Computed values

HSE06, corrected for spin-orbit coupling run on MoSi2-type OsAl2 finished: calculated energy gap = 1.04 eV
r2SCAN0 run on Li2In2GeS6 [No. 9], at the r²SCAN equilibrium geometry finished: calculated energy gap = 4.05 eV; vs lab value: band gap 3.45 eV
evGW0 run on willemite-type Zn2GeO4, at the r²SCAN equilibrium geometry finished: calculated energy gap = 5.30 eV; vs lab value: band gap 4.6 eV (willemite)
HSEsol run on RbBiGeS4 [No. 14] finished: calculated energy gap = 2.61 eV; vs lab value: RbBiGeS4 (monoclinic): band gap 2.23 eV
r2SCANh run on Ba2BiFeS5 [No. 62] finished: calculated energy gap = 2.18 eV; vs lab value: band gap 1.28 eV (orthorhombic Pnma, powder, UV-vis-NIR absorption)
HSE06 hybrid DFT run on ferruccite (NaBF4) [No. 63] finished: calculated energy gap = 10.23 eV
PBE+D3 run on sulvanite Cu3NbSe4 [P-43m] finished: calculated energy gap = 1.33 eV; vs lab value: band gap 2.14 eV (powder, optical absorption)
B3LYP run on Li2WO3(TeO3) [No. 14], at the r²SCAN equilibrium geometry finished: calculated energy gap = 5.29 eV